First-principles data

With MACE-MPA-0 (machine-learned potential), we obtain for monoclinic MgZnHfO4 (Cm, monoclinic) a shear modulus (Hill average) of 53.48 GPa, a Young's modulus (Hill average) of 142.8 GPa, a highest zone-centre vibration of the computed cell of 693.7 cm⁻¹, an energy of mixing from Zn2HfO4 and Mg2HfO4 in the C2/m structure of 1.594 meV/atom, a Poisson's ratio (Hill average) of 0.335 and a longitudinal speed of sound in a polycrystal of 6.011 km/s.
Calculations on monoclinic GaSi3C3N (Pm, monoclinic) with PBE0-1/3 yield a calculated widest gap near the Fermi level of 4.897 eV and a calculated gap between filled and empty levels of 4.897 eV.
Calculations on an As dopant on a Sn site in trigonal Nb6FeSn2 (P31m, trigonal) (site fraction 1/6) with PBEsol yield a density of states within about 0.4 eV of the Fermi level of 0.748 states/eV per atom.
Calculations on Zr4Pt4SnGeSi2 (Pm) with r2SCAN yield a hole mass (harmonic mean over directions) of 0.463 m_e.
Calculations on the hexagonal ZrAuIn(11-20) surface (P63/mmc, hexagonal) (d_slab = 4.8 Å) with HSE06 yield a calculated band gap of 0.0 eV.
With PET-MAD-S 1.6 (machine-learned potential), we obtain for Al4B4N7P (Pm) an energy of formation of -0.9 eV per atom.
Measurements on SnSSe (alloy, P-3m1) find a band gap of 1.59 eV (nanostructure, diffuse reflectance). Calculations on the cubic SnSSe(110) surface (F-43m, cubic) (d_slab = 9.4 Å) with HSE06 yield a calculated band gap of 1.3 eV.
With r²SCAN+rVV10, we obtain for a Cd dopant on an Al site in trigonal Ga5AlP2Sb4 (P3m1, trigonal) (site fraction 1/4) (remark: doubtful: the moment doesn't fit the electron count, so bands are partly filled on this k-mesh) a net spin moment of the cell of 0.778 μB and a largest spin moment on one atom of 0.081 μB.
With PBEsol+U, we obtain for a Cu dopant on a Ni site in 2H-BaNiO3 (P63/mmc, hexagonal) (site fraction 1/6) a net spin moment of the cell of 1 μB and a largest spin moment on one atom of 0.486 μB.
With rVV10, we obtain for a nanosheet of hexagonal VSe2 (P-6m2, hexagonal) (4L) a density of states within about 0.2 eV of the Fermi level of 0.317 states/eV per atom, a spin polarisation near the Fermi level of -63.40 % and a largest spin moment on one atom of 0.957 μB.
With r²SCAN+D3(BJ)-ATM, we obtain for a N dopant on a C site in tetragonal CsCuC2 (P42/mmc, tetragonal) (site fraction 1/16) (remark: doubtful) a net spin moment of the cell of 0.259 μB and a largest spin moment on one atom of 0.013 μB.
Experiment gives NiMoO4 (C2/m) an ordered moment of 1.45 μB (for Ni, 1.5 K, neutron powder diffraction). With WC, we obtain for α-NiMoO4 (C2/m, monoclinic) a largest spin moment on one atom of 1.552 μB.
With PBEsol, we obtain for the orthorhombic Ag3SF2(010) surface (Immm, orthorhombic) (d_slab = 4.9 Å) (remark: doubtful) a work function of 5.2 eV.
With HSE06, we obtain for Ba2GeO2Te2 (P21/m) a calculated smallest direct gap of 1.525 eV.
Calculations on hexagonal LiC6 (P6/mmm, hexagonal) with PBEsol yield an energy of formation of 0.0 eV per atom.
With SCAN, we obtain for tetragonal La4Pt4MgIn (P4/m, tetragonal) (remark: doubtful: it includes the strain energy of another functional's geometry) an energy of formation of -1.2 eV per atom.
With vdW-DF, we obtain for Zn substituting for Co in RuCo2PtAl4 (C2/m) (1 in 8) a density of states within about 0.4 eV of the Fermi level of 0.337 states/eV per atom, a spin polarisation near the Fermi level of 2.38 %, a net spin moment of the cell of 1.405 μB and a largest spin moment on one atom of 0.433 μB.
Calculations on the (11-20) surface of Ti2RhC (R-3m) (7.4 Å film) with HSE06 yield a work function of 3.3 eV.
With r²SCAN+rVV10, we obtain for Cr substituting for Al in AlN (F-43m) (1 in 27) a substitution energy of 3.5 eV.
With EAM (force field), we obtain for the monoclinic Co2Pd3Ni4(001) surface (C2/m, monoclinic) (d_slab = 11.0 Å) a surface energy of 1.8 J/m².
Calculations on a Sb dopant on a Sn site in cubic Zr6AuSn (Pm-3, cubic) (site fraction 1/4) with PBEsol yield a substitution energy of -0.2 eV.
Calculations on a nanosheet of orthorhombic HfSnS4 (Pmc21, orthorhombic) (thickness 1 layer) with vdW-DF-cx (remark: doubtful: it includes the strain energy of another functional's geometry) yield an energy of formation of -1.0 eV per atom.
With r2SCAN, we obtain for tetragonal Ca2Ru2O7 (I41/amd, tetragonal) a density of states within about 0.4 eV of the Fermi level of 0.655 states/eV per atom.
Calculations on tetragonal Sc2Se (I4/mmm, tetragonal) with PBEsol yield a density of states within about 0.4 eV of the Fermi level of 0.816 states/eV per atom.
Calculations on the (110) surface of V3W5 (P4/mmm) (8.7 Å film) with r²SCAN+SOC (remark: doubtful) yield a density of states within about 0.2 eV of the Fermi level of 0.660 states/eV per atom.
With HISS, we obtain for hexagonal Pt9Cu3B5 (P-62m, hexagonal) a density of states within about 0.4 eV of the Fermi level of 0.173 states/eV per atom.
Calculations on a nanosheet of monoclinic HgPtCl6 (C2/m, monoclinic) (3L) with LDA yield an ionization potential of 6.7 eV.
Calculations on tetragonal ordered Cs0.25K0.75NaSe0.5Te0.5 (I4mm, tetragonal) with PBEsol (remark: doubtful) yield a hole mass (harmonic mean over directions) of 1.069 m_e.
With r2SCAN, we obtain for a Ge dopant on an Al site (7-fold site) in rhombohedral Mg3Ag2Al7 (R-3m, rhombohedral) (site fraction 1/28) a mean distance from the doped site to its 7 nearest neighbours of 2.735 Å.
Calculations on La2Pd3RuGe4 (P-4m2) with LDA yield a density of states within about 0.4 eV of the Fermi level of 0.524 states/eV per atom.
With PBEsol, we obtain for a Nb dopant on a Ta site (site 2 of 3) in rhombohedral TiTa5C3 (R3, rhombohedral) (site fraction 1/20) a substitution energy of 0.2 eV.
With r2SCAN, we obtain for the orthorhombic BeCdSe2(100) surface (Pna21, orthorhombic) (d_slab = 16.8 Å) an electron affinity of 3.7 eV.